Formula, Space group, measured, Functional, Result
KPd2As2, I4/mmm, -, r2SCAN+rVV10, K0 76 GPa
PdBaGe2, Cmcm, -, DFT-r2SCAN, "r2SCAN pairing gap variation over the Fermi surface, with spin-orbit correction if any 35 %; London magnetic penetration depth of the defect-free crystal (r2SCAN plus any SOC correction) 60 nm; clean-limit coherence length (r2SCAN, with any SOC correction) 102 nm; electron–phonon coupling constant times mean square phonon energy (r2SCAN, including any spin–orbit correction) 122 meV²; r2SCAN logarithmically averaged phonon energy ħω_log, with the spin-orbit coupling correction if any 10.6 meV"
MnZn3Se4, P-43m, -, DFT-r2SCAN, ΔEf -0.86 eV per atom
ordered HgTe0.25Se0.5S0.25, I-42m, -, DFT-HSE06, computed VBM–CBM gap 0.00 eV
half-Heusler SnRhTa, -, -, r2SCAN+rVV10, ρ 11.57 g cm⁻³; formation energy with respect to competing phases -96 meV/atom; cohesive energy Ec 6.40 eV per atom
SnZnCu2S4, I-4, "volume 20.02 Å³/atom (293 K, diffraction)", r2SCAN+rVV10, mean atomic volume 19.6 Å³ per atom
MoHgO4, C2/c, -, "an optimally tuned hybrid (PBE-based, with a spin-orbit correction)", excess of the minimum direct energy gap over Eg as predicted by the optimally tuned hybrid 0.27 eV
V2Ti2C3, C2/m, -, DFT-r2SCAN, ρ 5.14 g cm⁻³; formation energy with respect to competing phases -6 meV/atom; cohesive energy Ec 6.75 eV per atom; total DOS at the Fermi energy 0.38 per eV per atom